HSE06 gives CuBa₂O₄ in I4/mmm an average DOS within approximately ±0.2 eV of the Fermi level of 0.121 states/eV per atom.
N12 predicts that PtRbCsC₂ in P3m1 has a cell volume per atom of 27.8 Å^3/atom.
PBEsol predicts that CuW₃ in Pm3̄n has a cell volume per atom of 14.7 Å^3/atom.
PBEsol predicts that HfPd₃ in Pm3̄m has a cell volume per atom of 15.4 Å^3/atom. As measured, HfPd3 (P63/mmc) has a volume of 15.57 Å³/atom (diffraction).
PBEsol gives GaInPSb in Pmm2 (remark: without LO-TO splitting) a top zone-centre optical mode of 307 cm-1.
PET-MAD-S 1.6 (machine-learned potential) gives Mg₄S₂SeTe in R3m a ΔEf of -1.43 eV per atom.
MACE-MPA-0 (machine-learned potential) predicts that zinc tantalate (ZnTa₂O₆) in Imm2 (remark: without LO-TO splitting) has a top zone-centre optical mode of 890 cm-1.
r2SCAN+SOC gives GaAuCaBa in R3m (on the lattice of BaCaIrGa) (remark: doubtful) a ⟨vF⟩ of 2.974 10⁵ m/s.
PBEsol predicts that HfMnF₆ in R3̄ (remark: doubtful) has a hole effective mass (harmonic mean over directions) of 1.771 m_e.
PBEsol gives Ca₂RbO₆At in R3̄ (remark: doubtful) a hole effective mass (harmonic mean over directions) of 3.185 m_e.
rVV10 predicts that ThCu₂Br₆ in P3̄1m has a calculated lowest direct bandgap of 1.916 eV.
MS0 predicts that Ga₄CdSb₄Se in R3m has a ΔEf of -0.23 eV per atom.
r2SCAN+D3(BJ) predicts that RbBrF₂ in R3̄m has a calculated lowest direct bandgap of 3.530 eV.
PBEsol gives Ba3HfZrSnO9 in P3m1 a shear modulus (VRH average) of 98.10 GPa, a Hill-averaged Young's modulus of 244.9 GPa, an elastic constant C11 of 289.8 GPa, an elastic constant C12 of 95.21 GPa and an elastic constant C13 of 101.9 GPa.
r2SCAN predicts that La₃Te₂S in P3̄m1 (at 2 GPa) has a phonon-limited in-plane resistivity ρab at room temperature of 44.58 micro-ohm cm, a c-axis electron-phonon resistivity at room temperature of 34.19 micro-ohm cm, a λep of 0.430 and a 300 K electron mean free path of 4.739 nm.
MACE-MPA-0 (machine-learned potential) gives RuMnCo₂Sc₂Ge₄ in C222 (remark: not the ground state) a lowest zone-center optical phonon frequency (negative if imaginary) of 66.70 cm-1.
MS1 predicts that CuSn2 in I4/mcm (on the lattice of AgSn2) has an average DOS within approximately ±0.2 eV of the Fermi level of 0.429 states/eV per atom.
PBEsol gives Zr₃N₂ in R3m (remark: doubtful: the cell is unstable against strain in DFT) an elastic constant C11 of 332.3 GPa, an elastic constant C12 of 93.24 GPa, an elastic constant C13 of 122.5 GPa, an elastic constant C33 of 340.4 GPa and an elastic constant C44 of -14.21 GPa.
SOGGA11 gives Hg₃AuCa in I4mm (remark: without LO-TO splitting) a top zone-centre optical mode of 135 cm-1.
PBEsol gives Mg₂CaSb₂ in P3̄m1 (+1% biaxial strain in the (0001) plane) a lattice constant a of 4.689 Å, a cell parameter along the c axis of 7.414 Å, a ρ of 3.907 g cm⁻³, a mean distance to the closest neighbouring atom of 2.939 Å, a shortest Ca–neighbor distance in the first coordination shell of 3.245 Å and a maximum first-shell bond length around calcium of 3.245 Å. Experiment gives unstrained Mg2CaSb2 (Al2CaSi2 type, P-3m1) a density of 3.95 g/cm³ (direct density measurement). Experiment gives unstrained Mg2CaSb2 (P-3m1) a = 4.649, c = 7.561 Å (polycrystal, powder X-ray diffraction).
rVV10 predicts that MoSnS₄ in Cm has a cell volume per atom of 21.4 Å^3/atom.
PBEsol predicts that ZnMg₄Se₅ in R3m (at 3 GPa) has a low-frequency dielectric constant of 7.5.
TM predicts that sulvanite-type copper vanadium telluride in P4̄3m has a calculated electronic band gap of 0.62 eV.
PET-MAD-S 1.6 (machine-learned potential) gives Zn₃Hg₂Se₅ in R3m a B0 of 54 GPa.
PBEsol gives Ir₅Mo in Cmmm a lowest zone-center optical phonon frequency (negative if imaginary) of 106.5 cm-1.
WC gives BaPb2N2 in P-3m1 (on the lattice of BaCd2N2) (remark: doubtful: the gap is so narrow that the bands may be crossed or inverted) a calculated electronic band gap of 0.11 eV.
PET-MAD-S 1.6 (machine-learned potential) predicts that Hf₂MgC in P6₃/mmc has a ΔEf of -0.57 eV per atom.
BEEF-vdW predicts that WRuCo2 in P4/mmm (remark: without LO-TO splitting) has a top zone-centre optical mode of 247 cm-1.
PBEsol gives Pb2SnF8 in C2/m a lowest zone-center optical phonon frequency (negative if imaginary) of 57.35 cm-1, an average high-frequency dielectric constant of 2.886 and a long-wavelength refractive index n∞ averaged over polarisation directions of 1.699.
LDA predicts that Mg2SbH in P4/nmm has an average DOS within approximately ±0.2 eV of the Fermi level of 0.127 states/eV per atom.
PET-OMAD-S (machine-learned potential) gives Al₂Ga₂BN₅ in R3m (remark: without LO-TO splitting) a top zone-centre optical mode of 1100 cm-1.
PBEsol gives TiZnIr2 in P4/mmm a ρ of 14.87 g cm⁻³, a mean distance to the closest neighbouring atom of 2.632 Å, a mean separation ⟨d⟩ between iridium and its 12 closest neighbors of 2.724 Å and a mean separation ⟨d⟩ between zinc and its 12 closest neighbors of 2.724 Å.